First-principles data

crystal & symmetry & functional & remark & result & lab value \\
\hline
GdBe2B4O8(BO3) & Pna21, #33 & r²SCAN & the magnetic order is undecided & maximum local moment m_max 6.88 Bohr magnetons; magnetization 0.44 T & - \\
guyanaite (chromium(III) oxyhydroxide) & Pnnm, #58 & r²SCAN & - & maximum local moment m_max 2.42 Bohr magnetons; magnetization 0.00 T; magnetic energy difference ΔE = E_other − EFM (lowest-energy other order) -12 meV per magnetic atom & - \\
Rb11Ni4Te3O19 & P1, #1 & r2SCAN+U & the magnetic order is undecided & maximum local moment m_max 1.70 Bohr magnetons; magnetization 0.06 T; magnitude of the spin polarization at the Fermi level 100 %; magnetic energy difference ΔE = E_other − EFM (lowest-energy other order) -1 meV per magnetic atom & - \\
Rb2LiWBr6 & P-6m2 & r²SCAN & - & maximum local moment m_max 1.30 Bohr magnetons; magnetization 0.00 T; magnetic energy difference ΔE = E_other − EFM (lowest-energy other order) -177 meV per magnetic atom & - \\
NiAs-type MnSe & P63/mmc & PBE & - & maximum local moment m_max 4.07 Bohr magnetons; magnetization 0.00 T; magnetic energy difference ΔE = E_other − EFM (lowest-energy other order) -148.3 meV per magnetic atom & - \\
Cr2F5 & Fmmm & r2SCAN+U & - & maximum local moment m_max 2.91 Bohr magnetons; magnetization 0.00 T; magnetic energy difference ΔE = E_other − EFM (lowest-energy other order) -71.5 meV per magnetic atom & Cr2F5 (C2/c): ordered moment = 3.59 μB (for Cr, the larger of two sites', assigned to Cr²⁺, at 2 K, by neutron diffraction, on a powder) \\
KPdCl3 & Cmcm & r²SCAN & - & maximum local moment m_max 1.12 Bohr magnetons; magnetization 0.00 T; magnetic energy difference ΔE = E_other − EFM (lowest-energy other order) -145 meV per magnetic atom & - \\
SrCu2Mn2S4 & P2/m, #10 & r²SCAN & - & maximum local moment m_max 3.81 Bohr magnetons; magnetization 0.00 T; magnetic energy difference ΔE = E_other − EFM (lowest-energy other order) -352 meV per magnetic atom & - \\